{"formula": "Zn2Cd3STe4", "sg": "R3m", "xc": "HSE06", "calculated Eg^dir [eV]": 1.235}
{"formula": "HfSiC2", "sg": "Pmc2_1", "case": "ε_biax = -3.6% in the (001) plane", "xc": "PET-OMAD-S (machine-learned potential)", "E(ε) − E(0) [meV/atom]": 37.55, "⟨σ∥⟩ (tension positive) [GPa]": -12.09}
{"formula": "sodium lead hydride NaPbH", "sg": "P2_1/m", "xc": "AM05", "B0 [GPa]": 16}
{"formula": "Ru2Nb2CN", "sg": "Imm2", "xc": "PBEsol", "wavenumber of the lowest-lying optical phonon at the Brillouin zone centre (negative if imaginary) [cm⁻¹]": -117.3}
{"formula": "AgAlSeS", "sg": "I212121", "xc": "DD-r2SCANH", "calculated Eg [eV]": 3.05}
{"formula": "calcium mercury oxide Ca2HgO3", "sg": "R-3m", "xc": "r2SCAN", "remark": "doubtful: two programs disagree under PBEsol", "calculated Eg [eV]": 2.70}
{"formula": "lithium hafnium sulfide Li4HfS4", "sg": "I-42m", "xc": "HSE12s", "volume per atom [A^3/atom]": 21.8}
{"formula": "CuScSe2", "sg": "P3m1", "xc": "HSE06", "volume per atom [A^3/atom]": 26.0}
{"formula": "L12 CrPt3", "sg": "Pm-3m", "case": "+1.5% biaxial strain in the (001) plane, other dimensions held", "xc": "LDA", "near-Fermi-level density of states (DOS, window half-width ≈ 0.2 eV) [states/eV per atom]": 1.222, "spin polarization near the Fermi level [%]": 58.80, "maximum atom-resolved spin moment [μ_B]": 2.714, "E(ε) − E(0) [meV/atom]": 12.62, "⟨σ∥⟩ (tension positive) [GPa]": 9.034, "measured": "unstrained CrPt3 (Pm-3m): ordered moment 2.88 μB (for Cr, polarized neutron diffraction)"}
{"formula": "yttrium zinc platinum germanide YZnPtGe2", "sg": "F222", "xc": "r2SCAN+rVV10", "near-Fermi-level density of states (DOS, window half-width ≈ 0.4 eV) [states/eV per atom]": 0.194}
{"formula": "titanium tantalum carbide Ti3TaC2", "sg": "R-3m", "xc": "N12", "volume per atom [A^3/atom]": 12.9}
{"formula": "Pd6Pt2Ag intermetallic", "sg": "Immm", "xc": "r2SCAN+SOC", "near-Fermi-level density of states (DOS, window half-width ≈ 0.4 eV) [states/eV per atom]": 1.353}
{"formula": "calcium gold antimonide Ca2AuSb", "sg": "Fm-3m", "case": "with the lattice vectors of Sr2AuSb", "xc": "optB86b-vdW", "calculated Eg [eV]": 0.22}
{"formula": "MoIr2Zn", "sg": "P4/mmm", "xc": "PBEsol", "remark": "without LO-TO splitting", "highest Γ-point phonon frequency [cm⁻¹]": 239}
{"formula": "Nb2CrMn intermetallic", "sg": "Fm-3m", "xc": "SCAN+rVV10", "volume per atom [A^3/atom]": 14.3}
{"formula": "Re3Si4", "sg": "I4/mmm", "case": "at 16 GPa", "xc": "PET-MAD-S 1.6 (machine-learned potential)", "wavenumber of the lowest-lying optical phonon at the Brillouin zone centre (negative if imaginary) [cm⁻¹]": 96.23}
{"formula": "rubidium silver calcium hydride RbAgCaH4", "sg": "I4mm", "xc": "HISS+SOC", "calculated Eg [eV]": 3.03}
{"formula": "Zn2SSe", "sg": "P3m1", "case": "at a pressure of 2 GPa", "xc": "HSE06", "calculated Eg^dir [eV]": 2.789}
{"formula": "molybdenum palladium silicide Mo2PdSi3", "sg": "Amm2", "xc": "PBEsol", "wavenumber of the lowest-lying optical phonon at the Brillouin zone centre (negative if imaginary) [cm⁻¹]": 34.29}
{"formula": "Nb5Fe intermetallic", "sg": "P4/mmm", "xc": "SevenNet-l3i5 (machine-learned potential)", "heat of formation [eV/atom]": 0.01}
{"formula": "Ni3PdIn4 intermetallic", "sg": "Im-3m", "xc": "PBEsol+DMFT", "calculated Eg [eV]": 0.00}
{"formula": "Zr3Rh2In3 intermetallic", "sg": "P-62m", "xc": "PBEsol", "wavenumber of the lowest-lying optical phonon at the Brillouin zone centre (negative if imaginary) [cm⁻¹]": 79.45, "ab-plane electron-phonon resistivity at 300 K [micro-ohm cm]": 51.79, "c-axis resistivity due to electron-phonon scattering at 300 K [micro-ohm cm]": 16.66, "electron-phonon coupling constant λ": 0.296, "300 K electron mean free path [nm]": 7.622}
{"formula": "HgCdZnMgSe4", "sg": "I-4", "xc": "MACE-MPA-0 (machine-learned potential)", "remark": "without LO-TO splitting", "highest Γ-point phonon frequency [cm⁻¹]": 249}
{"formula": "Al2SiSe", "sg": "I-42d", "xc": "PET-OMat-S (machine-learned potential)", "G_VRH [GPa]": 34.91, "VRH-averaged elastic modulus E [GPa]": 87.27, "elastic stiffness coefficient c11 [GPa]": 89.45, "elastic stiffness coefficient c12 [GPa]": 43.89, "elastic stiffness coefficient c13 [GPa]": 40.48, "elastic stiffness coefficient c33 [GPa]": 94.61}